With AM05, we obtain for Au3Sr (space group R-3m) a formation enthalpy of -0.46 eV/atom.
Calculations on Au4Cu5Ti (space group C2/m) with DFT-LDA (remark: doubtful: it includes the strain energy of another functional's geometry) yield a formation enthalpy of -0.10 eV/atom.
With r2SCAN+D3(BJ)-ATM, we obtain for Zn2Cd3Te4Se (space group Cm) a formation enthalpy of -0.56 eV/atom.
Calculations on AlCd2AgS4 (space group Ama2) with r²SCAN yield a formation enthalpy of -0.79 eV/atom.
With HSE, we obtain for Cu2MgSiTeS3 (space group Pmn21) a formation enthalpy of -0.69 eV/atom.
With r2SCAN+SOC, we obtain for GaCuPt4 (space group C2/m) (remark: doubtful: it includes the strain energy of another functional's geometry) a formation enthalpy of -0.32 eV/atom.
With PET-MAD-S 1.6+D3(BJ) (machine-learned potential), we obtain for TlHg2CsTeSe3 (space group P1) a formation enthalpy of -0.52 eV/atom.
With HSE, we obtain for Zn4AgSc (space group P63mc) a formation enthalpy of -0.20 eV/atom.
Calculations on β′-Cu4Ti with RPA@r2SCAN (remark: doubtful: it includes the strain energy of another functional's geometry) yield a formation enthalpy of -0.07 eV/atom. Experimentally, Cu4Ti (Pnma) has a formation enthalpy of -27.65 kJ/mol (calorimetry).
With GGA-PBEsol, we obtain for Cu6Zn2Au3 (space group C2/m) a formation enthalpy of -0.11 eV/atom.
With PET-OMAD-S (machine-learned potential), we obtain for Zn7Mg2Sr3 (space group C2/m) a formation enthalpy of -0.17 eV/atom.
Calculations on Sn2Hf6Ge (space group P-62m) with GGA-PBEsol yield a formation enthalpy of -0.53 eV/atom.
With r2SCAN+D3(BJ)+SOC, we obtain for PtZn7Ag (space group Fmm2) (remark: doubtful: it includes the strain energy of another functional's geometry) a formation enthalpy of -0.15 eV/atom.
Calculations on Sr8N4O (space group F-43m) with HSE (remark: doubtful: it includes the strain energy of another functional's geometry) yield a formation enthalpy of -0.79 eV/atom.
Calculations on AlGaCu (space group P4/nmm) with DFT-LDA (remark: doubtful: it includes the strain energy of another functional's geometry) yield a formation enthalpy of -0.16 eV/atom.
Calculations on a sheet of LaHBr2 (space group P63/mmc) (1 layer) with DFT-LDA (remark: doubtful: it includes the strain energy of another functional's geometry) yield a formation enthalpy of -1.86 eV/atom.
With r²SCAN, we obtain for InK3Br4 (space group I4/mmm) a formation enthalpy of -1.76 eV/atom.
Calculations on Cr3W2V (space group P4/mmm) with vdW-DF-cx (remark: doubtful: it includes the strain energy of another functional's geometry) yield a formation enthalpy of -0.02 eV/atom.
Calculations on GaPt6La2 (space group C2/m) with r²SCAN yield a formation enthalpy of -1.05 eV/atom.
With optPBE-vdW, we obtain for Ni3PdTiZr2P4 (space group Pm) (remark: doubtful: it includes the strain energy of another functional's geometry) a formation enthalpy of -0.92 eV/atom.
Calculations on Cu4Ag4Pt3Ru3 (space group P-1) with GGA-PBEsol yield a formation enthalpy of 0.13 eV/atom.
With r²SCAN, we obtain for Ru3OsTi2Si2 (space group Pn-3m) a formation enthalpy of -0.91 eV/atom.
With MACE-MPA-0 (machine-learned potential), we obtain for indium niobate (InNbO4) (space group C2) a formation enthalpy of -2.31 eV/atom.
With r²SCAN, we obtain for CaAu2Al (space group R-3m) a formation enthalpy of -0.68 eV/atom.
With SevenNet-0 (machine-learned potential), we obtain for RhRb3Cl2F4 (space group C2/m) a formation enthalpy of -2.04 eV/atom.
With AM05, we obtain for Al2Nb3C (space group P4132) (remark: doubtful: it includes the strain energy of another functional's geometry) a formation enthalpy of -0.51 eV/atom.
With GGA-PBEsol, we obtain for Ga2PAs (space group R-3m) a formation enthalpy of -0.21 eV/atom.
With HSE, we obtain for Al2Cu4Ti3 (space group P-3m1) (remark: doubtful: it includes the strain energy of another functional's geometry) a formation enthalpy of -0.27 eV/atom.
With r2SCAN+SOC, we obtain for Sc4Pd5Ag (space group P4/mmm) (remark: doubtful: it includes the strain energy of another functional's geometry) a formation enthalpy of -0.81 eV/atom.
Calculations on Ag2Nb3 (space group I4/mmm) with r2SCAN+D3(BJ) yield a formation enthalpy of 0.11 eV/atom.
With DFT-LDA, we obtain for Li3Au4 (space group Immm) (remark: doubtful: it includes the strain energy of another functional's geometry) a formation enthalpy of -0.47 eV/atom.
With DFT-LDA, we obtain for TiNi5Cu2 (space group I4/mmm) (remark: doubtful: it includes the strain energy of another functional's geometry) a formation enthalpy of -0.23 eV/atom.